With r2SCAN, we obtain for a (100) slab of BaGa2O4 (barium gallate) (P2_1) (remark: perhaps lowered by a distortion) a surface formation energy of 1.16 J/m². Calculations on A-type yttrium oxide (P-3m1) with HSE06 yield a theoretical minimum direct band gap of 6.03 eV and a theoretical band-gap energy (incl. SOC) of 5.74 eV. Measurements on Y2O3 (Ia-3) find a band gap of 5.6 eV (approximate). Measurements on Y2O3 (cubic, Ia-3) find a band gap of 5.6 eV. With r2SCAN+rVV10, we obtain for a H interstitial defect in ordered Mg0.25Hg0.75Te (P-43m) (remark: may include the filling of a band) a binding energy of a single interstitial H atom of -1.45 eV. With r2SCAN+rVV10, we obtain for CoHg11Mg4S16(111) surface (I-42m) (remark: may be polar) a surface formation energy of 0.67 J/m². With r2SCAN, we obtain for Hf2LaN3 (P-3m1) a mean atomic volume of 13.4 Å³/atom. With r2SCAN, we obtain for the (0001) surface of LuNiP (P63/mmc) (no spin) a work function of 2.72 eV. With vdW-DF3-opt2, we obtain for CdHgAsBr (Pmma) an E_form of -0.31 eV per atom. With r2SCAN, we obtain for the (010) surface of ZnMnSi2O6 (P21/c) a surface formation energy of 0.86 J/m². Calculations on ordered Ga0.25Al0.75N (Pm) with HSE06 yield a theoretical energy gap of 4.95 eV. As measured, Ga0.25Al0.75N (alloy, P63mc) has a band gap of 5.2 eV (film, doped, 295 K, photoluminescence). Calculations on In5Sc3 (Cmmm) with r2SCAN yield a ρ_calc of 6.54 g/cc, a decomposition energy ΔE_d (compound minus competing phases) of 22 meV atom⁻¹, a crystal binding energy relative to isolated atoms of 3.48 eV per atom and a total density of states (TDOS) at E_F of 0.45 per eV per atom. Calculations on a neutral O vacancy in BaCaGa4O8 (Imm2) with HSE06 yield a M_tot(with vacancy) − M_tot(pristine) of 0.00 μ_B. Calculations on AgNa3Se2 (Ibam) with DD-r2SCANH with spin-orbit coupling yield a DD-r2SCANH minimum direct gap minus fundamental gap of 0.28 eV. Calculations on MoAl12 (Im-3) with r2SCAN+rVV10 yield a net magnetization of 0.00 μ_B/atom. Calculations on Nb2Li8O9(001) surface (P-1) with r2SCAN yield a surface formation energy of 0.98 J/m². With HSE06, we obtain for Bi2O5S (P1) a theoretical minimum direct band gap of 3.76 eV, a theoretical band-gap energy (incl. SOC) of 2.55 eV, a ρ_calc of 7.41 g/cc and a decomposition energy ΔE_d (compound minus competing phases) of 100 meV atom⁻¹. Calculations on the (211) surface of A15 V3As (Pm-3n) with PBEsol yield a work function of 3.97 eV. With r2SCAN, we obtain for As2Se5 (arsenic pentaselenide) (Fdd2) an E_form of -0.07 eV per atom. Calculations on the (100) surface of Rb2LiYI6 (Fm-3m) with r2SCAN (remark: perhaps lowered by a distortion) yield a surface formation energy of 0.13 J/m². Calculations on CrC (chromium monocarbide) (Fm-3m) with PBEsol yield a mean atomic volume of 8.2 Å³/atom. With HSE06, we obtain for Cu2ZnSiTe4 (I-4) a mean atomic volume of 26.9 Å³/atom. Calculations on Cr7BiBa8F40 (P1) with r2SCAN+U yield a mean atomic volume of 14.3 Å³/atom. With r2SCAN, we obtain for Zn7Ni5Ca (Imm2) a G of 53 GPa and an E-modulus of 138 GPa. Calculations on B2 RuAl (Pm-3m) with r2SCAN yield a net magnetization of 0.00 μ_B/atom. With r2SCAN, against HSE06's band edges, we obtain for Ag on Al's site in Al2O3 (Pbcn) a depth of the donor charge transition level from the CBM of 5.69 eV, an acceptor transition level relative to the valence band maximum of 3.05 eV and a deepest defect level measured from the nearest band edge of 3.41 eV. With r2SCAN, we obtain for Mg3Sc9O2 (P-3m1) (remark: the magnetic order is undecided) a max. atomic moment of 0.04 μ_B, a volume magnetization μ_0M of 0.02 T, an absolute DOS spin polarization at E_F of 12 % and an energy change from FM to the most stable non-FM ordering of 0.0 meV per magnetic atom. Calculations on CaC2O2N2 (calcium cyanate) (R3c) with r2SCAN+rVV10 yield a net magnetization of 0.00 μ_B/atom. Calculations on Dy2Se3 (Fddd) with HSE06 (remark: 4f levels left out) yield a theoretical minimum direct band gap of 2.10 eV and a theoretical band-gap energy (incl. SOC) of 1.90 eV. With r2SCAN, we obtain for ordered Sr0.5Ca0.5O (Pnma) a G of 26 GPa and an E-modulus of 71 GPa. With r2SCAN+rVV10, we obtain for Bi3AsTe2 (C2/c) an E_form of -0.05 eV per atom. Calculations on FeMn4Sr7Sb4O24 (P1) with HSE06 (remark: the magnetic order is undecided) yield a max. atomic moment of 3.41 μ_B, a volume magnetization μ_0M of 0.28 T and an energy change from FM to the most stable non-FM ordering of 0.0 meV per magnetic atom. With r2SCAN, we obtain for the (01-12) surface of YIn(BO3)2 (R-3) (atoms: as cut) an ionization potential (semilocal DFT) of 11.88 eV and an E_vac − E_CBM (semilocal DFT) of 7.19 eV. With r2SCAN+rVV10, we obtain for BaPt2In2 (I4/mmm) a G of 21 GPa and an E-modulus of 59 GPa.